* B1 magnesium sulfide, uniaxially strained by -1.5% along [001], zero transverse strain: DFT-PBEsol strain energy 2.010 meV atom⁻¹, σ (uniaxial, tension positive) -2.528 GPa
* MnP-type nickel germanide, -2.4% isotropic strain within the (100) plane: PET-OMat-S (machine-learned potential) volume 13.4 Å^3/atom; vs measured: unstrained NiGe (Pnma): volume = 13.40 Å³/atom (diffraction)
* O6Pb2SnZr in R3m, no. 160: DFT (LDA) ΔE_f -2.31 eV per atom
* FeMnNi6 in Fm-3m, no. 225: DFT-PBEsol a-axis length 7.000 Å, calculated density 8.963 g/cm³, mean nearest-neighbour distance 2.475 Å
* Mo2S8VW in Imm2, no. 44, -3.6% isotropic strain within the (010) plane: rev-vdW-DF2 N(E) within ~0.4 eV of E_F 0.294 states/eV per atom, strain energy 41.45 meV atom⁻¹, avg. in-plane stress (+ = tension) -11.03 GPa
* CdZnO2 in R3m, +1% uniaxial strain along [0001]: PET-OMat-S (machine-learned potential) volume 14.6 Å^3/atom
* ordered Ge0.5Si2.5N4 in Pm, no. 6, +3.38% [001]/[010] shear strain: GFN1-xTB (tight binding) hole effective mass (harmonic mean over directions) 1.853 mₑ, strain energy 2.623 meV atom⁻¹, stress in shear 2.151 GPa
* zinc selenide, +2.4% uniaxial strain parallel to [110]: DFT-PBE hole effective mass (harmonic mean over directions) 0.219 mₑ, strain energy 2.780 meV atom⁻¹, σ (uniaxial, tension positive) 1.710 GPa; vs measured: unstrained ZnSe (zincblende, F-43m): hole mass = 0.6 m_e
* KNaH2O2 in Pm: SevenNet-l3i5+D3(BJ) (machine-learned potential) (remark: without LO-TO splitting) highest phonon wavenumber at q = 0 (without LO–TO splitting) 3721 1/cm
* AlGaMgO4 in R3m, no. 160, under an applied pressure of 3 GPa: DFT-PBEsol (remark: without LO-TO splitting) highest phonon wavenumber at q = 0 (without LO–TO splitting) 724 1/cm
* AlGa2GdO6 in Cm, no. 8: SevenNet-l3i5 (machine-learned potential) softest optical mode frequency at q = 0 (negative if unstable) 64.74 1/cm
* AsCuTe in Pnma, no. 62: PBE+U+D3 N(E) within ~0.4 eV of E_F 0.192 states/eV per atom
* AlAs3Ga2 in Imm2, no. 44: revPBE average electron effective mass 0.07 mₑ
* Au9HgSn2 in C2, no. 5, +1% isotropic strain within the (001) plane: DFT (LDA) N(E) within ~0.4 eV of E_F 0.291 states/eV per atom
* 2H-SiC in P63mc, started as wurtzite: DFT-PBE total-energy difference E − E_P3m1 3.67 meV atom⁻¹
* MnFeNi2 in Pmm2, -1.2% uniaxial strain along [100]: DFT-PBEsol a-axis length 2.414 Å, b 7.154 Å, unit-cell edge length c 7.330 Å, calculated density 8.980 g/cm³, mean nearest-neighbour distance 2.408 Å, shortest Fe–X distance (X in the first shell) 2.414 Å
* AlIn5P6 in P-4m2, no. 115, +2.4% uniaxial strain parallel to [001]: DFT-PBE calculated smallest direct gap 0.659 eV
* CaCr2O10P2 in Fddd, no. 70: DFT (r2SCAN) net spin moment 0.27 μB per atom
* FeNiPtTa in P4mm, no. 99: PET-OMat-S (machine-learned potential) softest optical mode frequency at q = 0 (negative if unstable) 93.52 1/cm
* O8SnTi2Zr in I-4, no. 82, +2.4% uniaxial strain parallel to [001]: DFT-PBEsol average electron effective mass 1.18 mₑ
* cubic strontium titanate: DFT (LDA) volume 11.5 Å^3/atom; vs measured: volume = 11.91 Å³/atom (diffraction)
* Cd7S2Se5 in Immm, Immm order with 43% unlike pairs: DFT-PBE volume 22.8 Å^3/atom
* Ca2PtZn in Amm2, no. 38, +1.6% uniaxial strain parallel to [010]: DFT-PBE a-axis length 4.336 Å, b 4.295 Å, unit-cell edge length c 10.75 Å, calculated density 5.651 g/cm³, mean nearest-neighbour distance 2.824 Å, shortest Zn–X distance (X in the first shell) 2.565 Å
* ordered WS1.5Se0.5, 2D form, isotropic in-plane strain of -2%: PET-OMAD-S (machine-learned potential) strain energy 13.46 meV atom⁻¹, mean in-plane 2D stress (positive = tensile) -3.803 N/m
* Re4S4SeTe3 in Pm: hybrid DFT (HSE06) calculated VBM–CBM gap 0.00 eV
* hafnium disulfide in P6_3/mmc, no. 194: revTPSS calculated VBM–CBM gap 0.00 eV; vs measured: HfS2 (1T, CdI2-type, P-3m1): band gap = 1.99 eV (300 K, optical absorption)
* gamma-CuBr in F-43m, +2% uniaxial strain along [111], other dimensions held: DFT-PBEsol calculated VBM–CBM gap 0.38 eV; vs measured: unstrained CuBr (F-43m): band gap = 2.94 eV (298 K)
* ordered In0.5Sc0.25Al0.25N in Cm, no. 8: r²SCAN+rVV10 volume 13.8 Å^3/atom
* In2Ga2SSe3, sheet, +4.8% biaxial strain in its plane: PW91 (remark: doubtful) EA 5.07 eV
* Sb4SrZn4Zr in P2/m, no. 10: DFT-PBEsol (remark: doubtful) unit-cell edge length c 7.741 Å
* CsCl-type HfRu: DFT-PBEsol compression modulus 213 GPa
* PtAsCu6 in Fm-3m: PET-OMat-S (machine-learned potential) shear modulus (VRH average) 46.43 GPa, aggregate Young's modulus Y (VRH) 126.3 GPa, c11 186.9 GPa, c12 132.5 GPa, c44 66.46 GPa